Computed values

With HSE06, we obtain for Cs2TeO4 [I-42m] a calculated band gap of 4.88 eV. Calculations on NbSn2 [I4/mcm] with r²SCAN yield a formation energy of -0.08 eV/atom. Calculations on Al2SSe2 [Imm2] with LDA yield a calculated smallest direct gap of 1.949 eV. Calculations on AsSeI [P3m1] with r2SCAN+D3(BJ) (remark: without LO-TO splitting) yield a highest zone-center phonon of 240 cm-1. Calculations on H2As2ZrO6 [P-3m1] with LDA yield a highest zone-centre vibration of the computed cell of 2250 cm⁻¹. Calculations on GdNi4In [F-43m] with AM05+U yield a density of states within about 0.2 eV of the Fermi level of 0.677 states/eV per atom, a spin polarisation near the Fermi level of 8.39 % and a largest spin moment on one atom of 6.922 μB. With LDA, we obtain for VRuAgAu [Pmmm] (remark: doubtful) a mean Fermi velocity of 2.494 10⁵ m/s. Calculations on Cd2ZnSe3 [Cc] with HSE06 yield a formation energy of -0.80 eV/atom. Calculations on wakefieldite (yttrium vanadate) with PBEsol yield a static dielectric constant of 11.6. Experimentally, it has a static permittivity of 9.9 (polycrystal, microwave dielectric measurement). Calculations on Zr6Ge2Al [P-62m] with PET-OMAD-S (machine-learned potential) yield a lowest optical phonon at the zone centre (negative if imaginary) of 73.70 cm⁻¹. Calculations on Li3WO3F3 [R3] with r²SCAN yield an elastic constant C13 of 33.74 GPa, an elastic constant C33 of 136.3 GPa, an elastic constant C44 of 30.83 GPa, a Poisson's ratio (Hill average) of 0.263, a longitudinal speed of sound in a polycrystal of 4.868 km/s and a transverse speed of sound in a polycrystal of 2.759 km/s. With HSE06, we obtain for Ba2BiSb2 [Immm] a formation energy of -0.96 eV/atom. Calculations on YAgSi [P-6m2] with r²SCAN yield a resistivity times mean free path, ρλ (mean over directions) of 13.71 10⁻¹⁶ Ω m², a resistivity times mean free path, ρλ (in the basal plane) of 27.23 10⁻¹⁶ Ω m², a resistivity times mean free path, ρλ (along c) of 6.879 10⁻¹⁶ Ω m², a Poisson's ratio (Hill average) of 0.279, a longitudinal speed of sound in a polycrystal of 4.766 km/s and a transverse speed of sound in a polycrystal of 2.640 km/s. With HSE06, we obtain for Ga5Sb3Se3 [Pmm2] a density of 5.063 g/cm³, a mean distance to the nearest neighbour of 2.480 Å, a lattice constant a of 4.170 Å, a lattice constant b of 12.45 Å, a lattice constant c of 6.009 Å and a mean distance from the Ga site to its 4 nearest neighbours of 2.567 Å. Calculations on Tl2PdHgCl6 [C2/m] (+1.5% shear strain between [001] and [010]) with r²SCAN yield a lowest optical phonon at the zone centre (negative if imaginary) of 27.38 cm⁻¹, a mean electronic relative permittivity of 4.030 and a long-wavelength refractive index (mean over directions) of 2.007. With HSE06, we obtain for CaMg2PdPt [Cmcm] a formation energy of -0.76 eV/atom.